Computed values

Formula  Symmetry  Functional  Volume [Å3/atom]  experiment
GaTi<sub>4</sub>Se<sub>8</sub>Cl<sub>3</sub>  #156  r2SCAN+rVV10  25.2  -
Sc5Se6S2  P21  r2SCAN+rVV10  23.6  -
SnAs7  R-3m  r2SCAN+rVV10  22.9  -
cadmium hydroxyfluoride  #19  r2SCAN+rVV10  11.3  -
KTa<sub>2</sub>W<sub>2</sub>N<sub>5</sub>  #187  DFT (r2SCAN)  11.2  -
Hf<sub>10</sub>PdC<sub>8</sub>S<sub>4</sub>  #10  DFT (r2SCAN)  14.3  -
RbAuTi<sub>2</sub>Nb<sub>2</sub>O<sub>10</sub>  #11  DFT (r2SCAN)  15.6  -
magnesium orthosilicate  #51  DFT (r2SCAN)  9.8  Mg2SiO4 (Pnma): volume 10.37 Å³/atom (295 K, diffraction)